Calculated properties

PET-MAD-S 1.6 (machine-learned potential) gives inverse perovskite Ba3PbO a volume of 32.9 Å3/atom. When Ba3PbO (Pm-3m) is measured, the volume is 32.54 Å³/atom (diffraction).
DFT (PBE) predicts that TiWCo4 [F-43m] has a volume of 12.1 Å3/atom.